| formula | symmetry | case | experiment | theory | remark | mean atomic volume [Å³ per atom] |
|---|---|---|---|---|---|---|
| La2 Mg2 N1 Sb2 | I4/mmm | - | - | DFT-PBEsol | - | 23.4 |
| C8H6Te2 | P21/c | - | - | HSE06+D3 | - | 14.0 |
| As2 La2 Ni2 Si1 Sn1 | P4mm | -1% equibiaxial strain in (001) | - | DFT (r2SCAN) | - | 21.4 |
| Pd3 Y2 Zn1 | P4/mmm | - | - | DFT (r2SCAN) | - | 19.0 |
| Cd2 Cu9 Ge1 | P4/mmm | - | - | r²SCAN+SOC | - | 13.1 |
| carbon dioxide (CO$_2$) | Pbcn | at a pressure of 1.5 GPa | CO2 (Pa-3) at ambient pressure: volume = 14.82 Å³/atom (150 K, diffraction) | rVV10 | - | 12.7 |
| As2 Ba1 Cd1 Cs2 | I4mm | - | - | SevenNet-0 (machine-learned potential) | doubtful: it relaxed to a cell whose proportions differ from the given one's by over 8% | 39.8 |
| hcp elemental ruthenium | P6$_3$/mmc | -1.6% equibiaxial strain in (0001) | unstrained Ru (P63/mmc): volume = 13.57 Å³/atom (diffraction) | hybrid DFT (HSE06) | - | 12.9 |
| Hf5 Ir1 | C2/m | - | - | DFT-PBEsol | - | 19.9 |
| Ge6 Ir7 Y4 | Im$\bar{3}$m | - | - | DFT-PBEsol | - | 16.8 |
| Ag1 Al1 Cd2 Se4 | Cm | - | - | PBEsol+D3 | - | 24.7 |
| Al1 Mo3 Nb3 Ta1 | R3 | +0.75% equibiaxial strain in (11$\bar{2}$0) | - | DFT-PBEsol | - | 16.6 |
| MgGeP2 | I-42d | at 1.5 GPa | - | DFT-PBEsol | - | 21.6 |
| Zr3TiSe8 | Cmmm | - | - | GFN1-xTB (tight binding) | - | 24.4 |
| Sr4PBiS | I4mm | at 2 GPa | - | DFT (r2SCAN) | - | 33.7 |
| TiMn4Al | F-43m | - | - | SG4 | - | 12.0 |